AgIrHfSc (No. 216), on the lattice of ScHfIrRh by r2SCAN → bulk resistivity at room temperature 36.1 μΩ cm
CuGaI4 (I-4) by PBEsol+D3(BJ) (remark: doubtful: it relaxed to a cell whose proportions differ from the given one's by over 8%) → volume per atom 32.2 A^3/atom; vs observed: volume 35.91 Å³/atom (diffraction)